- Pd3NiGe4 (Pm, monoclinic), -1.2% (001) biaxial strain: GGA-PBEsol lattice constant a 5.552 Å, lattice constant b 3.501 Å, lattice constant c 6.185 Å, density 9.232 g/cm³, mean distance to the nearest neighbour 2.431 Å, shortest distance from Pd to its first shell of neighbours 2.413 Å
- PdCr8Ge2Sb4 (I-42m, tetragonal): GGA-PBE lattice constant a 9.815 Å, lattice constant c 4.895 Å
- B1 MgO, -2.4% uniaxial strain parallel to [111]: r²SCAN volume 9.1 Å³/atom; vs measured: unstrained MgO (Fm-3m): volume 9.34 Å³/atom (296 K, diffraction)
- AlGa3N4 (P3m1, trigonal): LAK volume 11.4 Å³/atom
- ScGa2InN4 (P3m1, trigonal), -0.5% uniaxial strain parallel to [0001]: GGA-PBEsol mean transverse strain 0.139 %
- CrLaRbO4 (Pbcm, orthorhombic): PBE+U lattice constant a 13.48 Å, lattice constant b 5.546 Å, lattice constant c 5.563 Å
- Re2Se3Te (P3m1, trigonal), in the W2Se3Te lattice: LDA density of states within about 0.4 eV of the Fermi level 0.833 states/eV per atom, largest spin moment on one atom 0.001 μB
- SnSi4C5 (R3m, rhombohedral): PET-OMAD-S+D3(BJ) (machine-learned potential) volume 11.2 Å³/atom